First-principles data

With DFT (PBEsol), we obtain for CuAgCo6 (C2/m) a lattice constant a of 7.989 Å, a lattice constant b of 3.545 Å and a lattice constant c of 7.148 Å.
Calculations on the (010) surface of Mn2Al3Si2 (Cm) (7.5 Å film) with vdW-DF-cx yield a work function of 4.1 eV.
With DFT (PBEsol), we obtain for the (11-20) surface of IrCsS2 (P63/mmc) (9.4 Å thick film) an electron affinity of 2.6 eV.
With DFT (PBEsol), we obtain for Sc2PBi (P63/mmc) a density of states within about 0.2 eV of the Fermi level of 0.660 states/eV per atom, a shear modulus (Hill average) of 23.58 GPa, a Young's modulus (Hill average) of 64.56 GPa, an elastic constant C11 of 90.78 GPa, an elastic constant C12 of 75.61 GPa and an elastic constant C13 of 71.10 GPa.
With DFT (r2SCAN), we obtain for a Va_Ag[0] center in Ag2PdCa3 (P4/mmm) (simulation box of 24 atoms) a density of states within about 0.4 eV of the Fermi level of 0.544 states/eV per atom.
With DFT (PBEsol), we obtain for ZnLaMg (P-62m) an elastic constant C33 of 82.48 GPa, an elastic constant C44 of 34.19 GPa, a Poisson's ratio (Hill average) of 0.293, a longitudinal speed of sound in a polycrystal of 3.866 km/s, a transverse speed of sound in a polycrystal of 2.091 km/s and an elastic Debye temperature of 240.2 K.
Calculations on an Ag_Cu center in CrInCuS4 (Imma) (1 in every 4 substituted) with hybrid DFT (HSE06) yield a density of states within about 0.4 eV of the Fermi level of 0.237 states/eV per atom, a spin polarisation near the Fermi level of 49.17 %, a net spin moment of the cell of 8.005 μB and a largest spin moment on one atom of 2.949 μB.
Calculations on the (11-20) surface of NiSrF6 (R-3m) (10.7 Å thick film) with HISS yield a calculated smallest direct gap of 4.613 eV.
With PBEsol+DMFT, we obtain for AlPt2Ni2Si7 (Fmm2) a calculated band gap of 0.0 eV.
Calculations on beta-WB (Cmcm) with hybrid DFT (HSE06) yield a density of states within about 0.4 eV of the Fermi level of 0.312 states/eV per atom.
With AM05, we obtain for a C_i[0] center in NbZrGe2Sb2 (P4mm) (simulation box of 24 atoms) a density of states within about 0.4 eV of the Fermi level of 0.338 states/eV per atom.
With DFT (r2SCAN), we obtain for a Va_W[0] center in RuW2Ta2 (I4/mmm) (simulation box of 25 atoms) a density of states within about 0.4 eV of the Fermi level of 0.570 states/eV per atom.
When MoWS4 (alloy, P63/mmc) is measured, the optical gap is 1.87 eV (1 layer, reflectance contrast at room temperature). Calculations on a sheet of MoWS4 (Cmm2) (thickness of 3 layers) with PBEsol+DMFT yield a calculated band gap of 1.2 eV.
Calculations on a Si_Ge center (site 2 of 3) in Sn3Ge5 (Fmm2) (1 in every 20 substituted) with DFT-LDA yield a density of states within about 0.4 eV of the Fermi level of 0.066 states/eV per atom.
Calculations on NaKRbSb (P-3m1) with DFT (PBEsol) (remark: without LO-TO splitting) yield a highest zone-center phonon frequency of 148 cm⁻¹.
With DFT-LDA, we obtain for a neutral Sn-on-Si antisite (site 3 of 3) in SnSiGe2 (Pmm2) (32-atom cell, from the pure elements) (remark: doubtful: it includes the strain energy of another functional's geometry) a formation energy of -0.3 eV.
Calculations on Al4Rh3 (C2/m) with PBEsol+DMFT yield a largest lasting moment of a d shell in the paramagnet of 0.043 μB, a largest instantaneous moment of a d shell of 1.120 μB and a mass enhancement of the quasiparticles of 1.050.
As measured, CdO (rock-salt, Fm-3m) has a density of 8.2 g/cm³. Calculations on CdO (I4/m) with hybrid DFT (HSE06) yield a lattice constant a of 9.066 Å, a lattice constant c of 3.764 Å, a density of 5.514 g/cm³, a mean distance to the nearest neighbour of 2.122 Å and a shortest distance between two atoms of 2.122 Å.
With DFT (r2SCAN), we obtain for AuLaAsH (P3m1) an elastic constant C44 of 50.79 GPa, a Poisson's ratio (Hill average) of 0.270, a longitudinal speed of sound in a polycrystal of 3.986 km/s, a transverse speed of sound in a polycrystal of 2.238 km/s and an elastic Debye temperature of 278.8 K.
Calculations on Pt3Pd2Fe4 (Fmm2) with r2SCAN+rVV10 yield a calculated band gap of 0.0 eV.
With rVV10, we obtain for Nb2Rh2InSb (I-42d) (remark: doubtful: the gap is so narrow that the bands may be inverted) a mean electron effective mass of 0.19 electron masses.
With hybrid DFT (HSE06), we obtain for Y4AlS3 (Cmmm) a density of states within about 0.4 eV of the Fermi level of 0.295 states/eV per atom.
Calculations on a Va_Se[0] center (next to 1 Ag and 3 In) in In4AgSbSe8 (R3m) (28 atoms per supercell, pure elements as reference) with hybrid DFT (HSE06) (remark: doubtful: it includes the strain energy of another functional's geometry) yield a formation energy of 2.7 eV.
With DFT (r2SCAN), we obtain for a sheet of CdCl2-type CoCl2 (thickness of 3 layers) an ionization potential of 6.8 eV.